Calculated properties

Within DFT-LDA, cubic perovskite SrNbO$_3$ (under uniaxial strain of -0.5% in the [110] direction) is found to have a near-Fermi-level density of states (DOS, window half-width ≈ 0.2 eV) of 0.226 states/eV per atom, a strain-induced change in total energy of 0.175 meV/atom and a uniaxial stress (+ tensile, − compressive) of -0.930 GPa. trigonal Mg1 Pb2 S2 Se1 (space group P3m1, trigonal) was studied in DFT-LDA, where its average volume per atom equals 29.2 Å³ per atom. Within MACE-MPA-0 (machine-learned potential), orthorhombic Ge3 O8 Pb1 (space group Cmmm, orthorhombic) (remark: without LO-TO splitting) is found to have a highest phonon wavenumber at q = 0 (without LO–TO splitting) of 705 cm-1. Within PBE+U, monoclinic B1 Co1 Mn1 O4 (space group P2$_1$/c, monoclinic) is found to have a ΔE$_f$ of -2.13 eV/atom. cubic Fe1 H6 Mg1 Sr1 (space group F$\bar{4}$3m, cubic) was studied in GGA-PBE, where its average volume per atom equals 9.5 Å³ per atom. β-SiC (under uniaxial strain of -3% in the [110] direction) was studied in Vashishta (force field), where its lowest optical-branch frequency at the BZ center (negative for an imaginary mode) equals 900.6 cm-1. Within GGA-PBEsol, orthorhombic Hf1 O6 Pb2 Zr1 (space group Pmm2, orthorhombic) ((001)-plane biaxial strain: +2%, cell clamped out of plane) is found to have a theoretical bandgap of 2.12 eV. Measurements on TiO2 (P42/mnm) find a volume of 10.38 Å³/atom (diffraction). fluorite TiO$_2$ (space group Fm$\bar{3}$m, cubic) was studied in revPBE, where its average volume per atom equals 9.5 Å³ per atom. In experiments on SiO2 (amorphous, fused silica), the band gap is 9.0 eV (298 K). Within HSE06@PBE, moganite (SiO$_2$) is found to have a theoretical bandgap of 7.59 eV. Within SevenNet-0 (machine-learned potential), Sc2InGaSe6 (space group R3) is found to have a compression modulus of 61 GPa. trigonal Al1 Ga1 In1 P3 (space group P3m1, trigonal) (ε$_{biax}$ = +1.5% in the (11$\bar{2}$0) plane) was studied in PBE+D3(BJ), where its hole effective mass (harmonic mean over directions) equals 0.267 m_e. trigonal Hf1 S1 Te3 W1 (space group P$\bar{3}$m1, trigonal) was studied in GGA-PBE, where its near-Fermi-level density of states (DOS, window half-width ≈ 0.4 eV) equals 0.374 states/eV per atom.